Computed values

GFN1-xTB (tight binding) predicts that graphite (C) in P63/mmc (+3.6% shear strain between [11-20] and [0001]) (remark: doubtful: the differences between the cells may be largely numerical noise or rounding; without LO-TO splitting) has a highest-frequency Γ mode without LO–TO splitting of 1511 1/cm. As measured, unstrained C (hexagonal graphite, P63/mmc) has a highest zone-centre phonon of 1588 cm⁻¹ (298 K, E1u mode, infrared-active, infrared reflectance).

DFT-PBEsol gives OZn in P3m1, trigonal (remark: without LO-TO splitting) a highest-frequency Γ mode without LO–TO splitting of 538 1/cm. As measured, OZn (P63mc) has a highest zone-centre phonon of 551.7 cm⁻¹ (single crystal, 10 K, inelastic neutron scattering).

SevenNet-l3i5 (machine-learned potential) gives O6Os2Sr in P-31m, trigonal (remark: without LO-TO splitting) a highest-frequency Γ mode without LO–TO splitting of 631 1/cm.

DFT-PBEsol gives Al2IrNb in P4/mmm, tetragonal (remark: without LO-TO splitting) a highest-frequency Γ mode without LO–TO splitting of 406 1/cm.

DFT-PBEsol predicts that AgCuGa2O4 in P-6m2, hexagonal (remark: without LO-TO splitting) has a highest-frequency Γ mode without LO–TO splitting of 724 1/cm.

DFT-PBEsol predicts that BeO2 in Pa-3, cubic (+2% biaxial strain in the (001) plane) (remark: without LO-TO splitting) has a highest-frequency Γ mode without LO–TO splitting of 929 1/cm.

r2SCAN+rVV10 predicts that GeS2Se2Ti in P3m1, trigonal (remark: without LO-TO splitting) has a highest-frequency Γ mode without LO–TO splitting of 376 1/cm.

DFT-PBEsol gives WMoRu2 in P4/mmm (remark: without LO-TO splitting) a highest-frequency Γ mode without LO–TO splitting of 220 1/cm.

DFT-HSE06 predicts that NiRh4 in I4/m, tetragonal (remark: without LO-TO splitting) has a highest-frequency Γ mode without LO–TO splitting of 222 1/cm.

DFT-r2SCAN predicts that IrNiSi in P42/mmc (remark: without LO-TO splitting) has a highest-frequency Γ mode without LO–TO splitting of 447 1/cm.

SevenNet-0 (machine-learned potential) predicts that Cu5SbY in P4/mmm, tetragonal (remark: without LO-TO splitting) has a highest-frequency Γ mode without LO–TO splitting of 195 1/cm.

DFT-r2SCAN predicts that GeSi2 in P-3m1, trigonal (-1.5% biaxial strain in the (0001) plane) (remark: without LO-TO splitting) has a highest-frequency Γ mode without LO–TO splitting of 513 1/cm.

PET-OMat-S+D3(BJ) (machine-learned potential) predicts that InSbSe3 in Cmc2_1, orthorhombic (remark: without LO-TO splitting) has a highest-frequency Γ mode without LO–TO splitting of 220 1/cm.

PET-OMAD-S (machine-learned potential) predicts that ordered Sn0.5Ge1.5C in P3m1, trigonal (-0.8% biaxial strain in the (0001) plane) (remark: without LO-TO splitting) has a highest-frequency Γ mode without LO–TO splitting of 661 1/cm.

DFT-PBEsol gives ordered CaHf0.5Zr0.5Sb0.5P1.5 in Pm, monoclinic (remark: without LO-TO splitting) a highest-frequency Γ mode without LO–TO splitting of 319 1/cm.

MACE-MPA-0 (machine-learned potential) predicts that CoHfZn in Cmcm, orthorhombic (remark: without LO-TO splitting) has a highest-frequency Γ mode without LO–TO splitting of 250 1/cm.

rVV10 gives BiMoSb in I4/mmm, tetragonal (remark: without LO-TO splitting) a highest-frequency Γ mode without LO–TO splitting of 229 1/cm.

DFT-r2SCAN predicts that ordered Sc0.75Al0.25N in C2/m, monoclinic (remark: without LO-TO splitting) has a highest-frequency Γ mode without LO–TO splitting of 683 1/cm.

DFT-PBEsol predicts that Sr2CuO4 in I4/mmm (at 16 GPa) (remark: without LO-TO splitting) has a highest-frequency Γ mode without LO–TO splitting of 704 1/cm.

DFT-r2SCAN predicts that ordered Ge0.5Si0.5C in P-4m2, tetragonal (remark: without LO-TO splitting) has a highest-frequency Γ mode without LO–TO splitting of 795 1/cm.

DFT-PBEsol gives AgSe2Tl in R-3m, rhombohedral (remark: without LO-TO splitting) a highest-frequency Γ mode without LO–TO splitting of 136 1/cm.

DFT-PBEsol gives ordered Ba2Sn0.5Si0.5S4 in Pm, monoclinic (remark: without LO-TO splitting) a highest-frequency Γ mode without LO–TO splitting of 515 1/cm.

DFT-r2SCAN gives BiGe2SbSe5 in Cm, monoclinic (+1% uniaxial strain along [100], other dimensions held) (remark: without LO-TO splitting) a highest-frequency Γ mode without LO–TO splitting of 209 1/cm.

DFT-HSE06 gives ordered Cd0.6Zn0.4Se0.8Te0.2 in Cm, monoclinic (remark: without LO-TO splitting) a highest-frequency Γ mode without LO–TO splitting of 209 1/cm.